DFT results

When P substituting for Se in Al2TeSe (P63mc) (1 in 8) is calculated with r²SCAN+D3(BJ) (remark: doubtful: the moment doesn't fit the electron count, so bands are partly filled on this k-mesh), the computed maximum gap around the Fermi energy is 0.744 eV and the computed highest occupied to lowest unoccupied eigenvalue gap is 0.000 eV. When the (110) surface of TiNiSi (F-43m) (3.9 Å film) is calculated with MACE-MPA-0 (machine-learned potential), the surface formation energy is 1.99 J/m2. When CdSnS3 (#148) is calculated with MACE-MPA-0 (machine-learned potential), the c44 is 7.99 GPa, the Poisson's ratio from the Hill-averaged bulk and shear moduli is 0.389, the aggregate compressional wave velocity V_P is 4.141 km/s, the polycrystalline shear wave velocity is 1.766 km/s and the θ_D from elastic constants is 209.9 K. We ran DFT-PBE on a neutral vacant Zr site (site 1 of 2) in HfZr3O8 (#25) (24-atom cell) and found that its total spin moment per cell is 4 μ_B and its maximum atom-resolved spin moment is 0.584 μ_B. We ran DFT-PBE on W3NbC3 (Cm) and found that its average volume per atom is 11.6 A^3/atom. When ScInN2 (11-20) (#166) (8.2 Å film) is calculated with PET-OMat-S (machine-learned potential), the surface formation energy is 1.93 J/m2. We ran PET-OMat-S (machine-learned potential) on WSiC2 (#186) and found that its Hill-averaged shear modulus G_H is 82.66 GPa, its Hill-averaged Young's modulus is 220.2 GPa, its c11 is 325.9 GPa, its c12 is 189.1 GPa, its c13 is 119.0 GPa and its c33 is 464.7 GPa. We ran PET-OMat-S (machine-learned potential) on a substitutional Ge impurity at the In site in In2AlP2Sb (#119) (1 in 10) and found that its energy of substitution is 0.63 eV. We ran PET-OMat-S+D3(BJ) (machine-learned potential) on RbKCl2 (11-20) (#166) (6.8 Å film) and found that its surface formation energy is 0.34 J/m2. We ran DFT-PBEsol on a neutral vacant Ag site in AgCrS2 (silver chromium disulfide) (#160) (under -2% of biaxial strain in the (0001) plane, 28-atom cell) and found that its average outward breathing displacement of the defect's nearest neighbours is -0.003 angstrom and its largest displacement of a host atom is 0.243 angstrom. We ran DFT (LDA) on AsPI6 (#146) and found that its average volume per atom is 33.2 A^3/atom. When BeGeAs2 (R3m) is calculated with PET-MAD-S 1.6 (machine-learned potential), the c44 is 44.15 GPa. When a sheet of TaWSe4 (C2/m) (1 layer) is calculated with WC (remark: doubtful: it includes the strain energy of another functional's geometry), the ΔH_f is -0.62 eV/atom. We ran DFT-PBE on CSi4 (010) (#12) (3.5 Å film) and found that its electronic DOS in a window of about ±0.2 eV centered on the Fermi energy is 0.220 states/eV per atom. When a two-dimensional crystal of TiSn2Se6 (#148) (2 layers) is calculated with PBE+D3(BJ), the energy of cleavage is 0.41 J/m2. We ran DFT-PBE on a substitutional Ti impurity at the Hf site in HfRh3 (#221) (1 in 8) and found that its electronic DOS in a window of about ±0.4 eV centered on the Fermi energy is 0.907 states/eV per atom. When a two-dimensional crystal of BAs (boron arsenide) (#194) (2 layers) is calculated with DFT-PBE, the ionization energy is 4.85 eV. When NaAuF4 (I4/mcm) is calculated with DFT-PBEsol, the computed maximum gap around the Fermi energy is 2.050 eV and the computed highest occupied to lowest unoccupied eigenvalue gap is 2.050 eV. We ran DFT-PBEsol on the (001) surface of LiAlO2 (P41212) (4.7 Å film) and found that its surface formation energy is 1.70 J/m2. When SnGeSi4O12 (#21) is calculated with PBE0, the computed bandgap is 6.25 eV. When In3Al2P5 (#160) is calculated with DFT-PBE, the ΔH_f is -0.36 eV/atom. We ran DFT-PBE on CaCuP (#194) and found that its average volume per atom is 18.8 A^3/atom. When Mn2SiGe (#4) is calculated with DFT-r2SCAN, the total magnetic moment per atom is 1.03 μB/atom. As measured, MnSi0.5Ge0.5 (alloy, B20 cubic chiral, P213) has a saturation moment per atom of 0.5 μB (high-field magnetization). When CaMnBi2 (100) (#129) (6.8 Å film) is calculated with DFT-PBE (remark: not the ground state), the surface formation energy is 0.56 J/m2.